Simulation summary

Au2Ti (space group Cmcm) / PBEsol / average volume per atom 16.5 Å^3/atom; vs experiment: Au2Ti (I4/mmm): volume 16.74 Å³/atom (diffraction)
Zr₄RhCu (space group #65) / PBEsol / average volume per atom 18.7 Å^3/atom
Hf₂OsAl₃ (space group #194) / HSE06 / average volume per atom 16.7 Å^3/atom
ordered CuCNSe₀.₅S₀.₅ (space group #7), SL with (m, n) = (2, 2) / PBEsol / average volume per atom 17.8 Å^3/atom
ZnCdGa₂O₅ (space group #160), SL with (m, n) = (1, 1) / MACE-MPA-0 (machine-learned potential) / average volume per atom 12.2 Å^3/atom
Rb₆TeSe₅ (space group #157) / PBEsol / average volume per atom 38.7 Å^3/atom
ordered Ga₀.₅In₀.₅P₀.₂₅As₀.₇₅ (space group #25) / MACE-MPA-0 (machine-learned potential) / average volume per atom 25.9 Å^3/atom
HgCu₂SbSe₄ (space group #121) / r2SCAN / average volume per atom 25.4 Å^3/atom